Simulation summary

With PBEsol, we obtain for LiVOsSn (space group F-43m) a bulk elastic modulus of 177 GPa.

As measured, Sc2O2S (P63/mmc) has a volume of 13.43 Å³/atom (diffraction). With SevenNet-l3i5 (machine-learned potential), we obtain for scandium oxysulfide (space group C2/c, no. 15) an atomic volume of 14 Å³/atom.

With SevenNet-l3i5 (machine-learned potential), we obtain for NaRb₅C₂O₆F₂ (space group Pm, no. 6) (remark: without LO-TO splitting) a top zone-centre optical mode of 1377 cm⁻¹.

Calculations on Pt₂ZrSSe₅ (space group Cm, no. 8) with r2SCAN+rVV10 yield an enthalpy of formation of -0.8 eV atom⁻¹.

Calculations on InZn₂Nb₃ (space group P4/mmm, no. 123) with r2SCAN yield a lowest Γ-point phonon frequency excluding acoustic modes (imaginary reported as negative) of 87.30 cm⁻¹.

Calculations on Zr₂Hf (space group P6/mmm, no. 191) with r2SCAN+SOC yield an atomic volume of 23 Å³/atom.

With HSE12s, we obtain for copper tantalum selenide (space group P4̄3m, no. 215) a computed minimum direct band gap of 1.860 eV.

Calculations on ordered HgS₀.₂₅Te₀.₇₅ (space group P3m1, no. 156) with MACE-MPA-0 (machine-learned potential) (remark: without LO-TO splitting) yield a top zone-centre optical mode of 224 cm⁻¹.

With PET-OMat-S (machine-learned potential), we obtain for Mn₂YGeSi (space group I4mm, no. 107) (remark: without LO-TO splitting) a top zone-centre optical mode of 377 cm⁻¹.

Calculations on AuNi₂ZnN (space group P4/mmm, no. 123) (at the lattice parameters of MgNi₂AuN) with r2SCAN yield a total magnetic moment per atom of 0.0 μB per atom.

Calculations on SnTiBa₂O₆ (space group C2/m, no. 12) (at the lattice parameters of Ba₂PbSnO₆) with r2SCAN yield a nearest-neighbor distance averaged over all atoms of 2.247 Å and an average Ti-site bond length (6 nearest neighbors) of 2.054 Å.

With r2SCAN+SOC, we obtain for AlGa₃BP₅ (space group R3m, no. 160) ([112̄0] axis strained uniaxially by -1.5%) a computed minimum direct band gap of 0.927 eV.

With r2SCAN, we obtain for CuV₃ (space group Cmmm, no. 65) a lattice parameter along the a axis of 3.083 Å, a unit-cell parameter b of 3.900 Å, a c of 8.490 Å, a theoretical density of 7.039 g/cc, a nearest-neighbor distance averaged over all atoms of 2.486 Å and a distance from vanadium to the closest atom in its first coordination shell of 2.486 Å.

Calculations on HfRh2Zn (space group Immm) with PET-OMat-S (machine-learned potential) yield an atomic volume of 15 Å³/atom.

Calculations on WLuN₃ (space group P2₁/m, no. 11) with r2SCAN yield a computed band-gap energy of 1.5 eV.

Calculations on Mg3SnS4 (space group P4/mmm) with PET-OMat-S (machine-learned potential) (remark: without LO-TO splitting) yield a top zone-centre optical mode of 300 cm⁻¹.

With MACE-MPA-0 (machine-learned potential), we obtain for PtVTa₂ (space group P4/mmm, no. 123) an atomic volume of 16 Å³/atom.

With rSCAN, we obtain for Ga₄B₂As₃Sb₃ (space group P3m1, no. 156) an atomic volume of 23 Å³/atom.

Calculations on ordered Hf₀.₅Ti₀.₅Ge (space group R3̄m, no. 166) with PBEsol yield a lowest Γ-point phonon frequency excluding acoustic modes (imaginary reported as negative) of 156.9 cm⁻¹, a phonon contribution to the basal-plane electrical resistivity at room temperature of 47.12 μΩ cm, a phonon contribution to the c-axis resistivity at room temperature of 35.76 μΩ cm, an electron-phonon coupling constant λ of 0.247 and an electronic mean free path ℓ at room temperature of 9.016 nm.

Calculations on PtAu5 (space group C2/m) (at 8 GPa) with PET-MAD-S 1.6 (machine-learned potential) (remark: without LO-TO splitting) yield a top zone-centre optical mode of 169 cm⁻¹.

With SevenNet-l3i5 (machine-learned potential), we obtain for Sc3Hf2AlRh6 (space group Immm) (remark: doubtful: it relaxed to a cell whose proportions differ from the given one's by over 8%) a transverse elastic wave velocity in the polycrystal of 1.650 km s⁻¹ and a Debye temperature from elastic constants of 218.8 K.

Calculations on GaCd₃La₄ (space group R3̄m, no. 166) with r2SCAN yield a theoretical density of 6.780 g/cc, a nearest-neighbor distance averaged over all atoms of 3.293 Å, a lattice parameter along the a axis of 5.499 Å, a c of 27.00 Å and an average Cd-site bond length (8 nearest neighbors) of 3.399 Å.

Calculations on Au3Cu (space group Pm-3m) (-4.5% uniaxial strain along [111], other dimensions held) with PET-OMAD-S (machine-learned potential) (remark: without LO-TO splitting) yield a top zone-centre optical mode of 194 cm⁻¹.

Experiment gives unstrained FeSi2 (P4/mmm) a volume of 12.47 Å³/atom (diffraction). With PET-OMat-S (machine-learned potential), we obtain for tetragonal iron disilicide ([001] axis strained uniaxially by +2%) an atomic volume of 13 Å³/atom.